Within LDA, a 2D sheet of MoPBr (R3m) (2 layers) is found to have an electronic density of states near the Fermi level (within about 0.2 eV) of 0.539 states/eV per atom. Within r2SCAN, lead on the silver site (Pb_Ag) (site 5 of 5) in Ag5HgSn2 (Pm) (20% Pb) is found to have an electronic density of states near the Fermi level (within about 0.4 eV) of 0.355 states/eV per atom. Within PBEsol, a neutral zinc vacancy (V_Zn) (next to 1 S and 3 Se) in ordered ZnS0.5Se0.5 (R3m) (28-atom cell, from the pure elements) is found to have a defect formation enthalpy ΔHf of 3.30 eV. Within PBEsol, a thin (111)-oriented layer of Rh (about 11 Å thick, with Pt for the outermost Rh) is found to have a mean distance to the closest neighbouring atom of 2.652 Å, a thickness between the outermost atoms of 8.816 Å and a first-neighbor distance from a substitutional site to the film's host atoms of 2.746 Å. KPb (P4/mmm) was studied in MACE-MPA-0 (machine-learned potential), where its cell volume per atom equals 36.9 Å3/atom. In the lab, KPb (I41/acd) shows a volume of 39.21 Å³/atom (diffraction). Within MEAM (force field), fcc Fe (Fm-3m) (remark: not the ground state) is found to have a cell volume per atom of 11.8 Å3/atom. In experiments on it, the volume is 11.58 Å³/atom (diffraction). A neutral gallium antisite on the indium site (Ga_In) (next to 3 As and 1 P) in In2Ga2PAs3 (R3m) (32-atom cell) was studied in PBE, where its average outward relaxation of the first-neighbor shell around the defect equals -0.125 Å and its maximum host-atom displacement equals 0.139 Å. VNbS4 (Cmmm) was studied in PBEsol, where its cell length a equals 8.217 Å, its unit-cell parameter b equals 8.277 Å, its unit cell dimension c equals 3.215 Å, its mass per unit volume equals 4.132 g/cm³, its mean distance to the closest neighbouring atom equals 2.330 Å and its average distance from Nb to its 6 nearest neighbors equals 2.425 Å. Antimony on the tantalum site (Sb_Ta) in TaWS4 (P-6m2) (1 in 4) was studied in PBEsol (remark: doubtful), where its electronic density of states near the Fermi level (within about 0.4 eV) equals 0.217 states/eV per atom. CsTiI2Cl (P4/mmm) was studied in RPBE (remark: doubtful: it includes the strain energy of another functional's geometry), where its excess enthalpy over a mechanical mixture of Pm-3m CsTiCl3 and Pm-3m CsTiI3 equals 3.458 meV/atom. Within PBEsol, a thin (100)-oriented layer of MoO2 (about 9 Å thick, with S for the outermost O) (remark: doubtful) is found to have a magnetic moment of 0.32 μB/atom. Within PBEsol, GaAl5SbAs5 (Pm) is found to have a formation energy per atom of -0.34 eV per atom.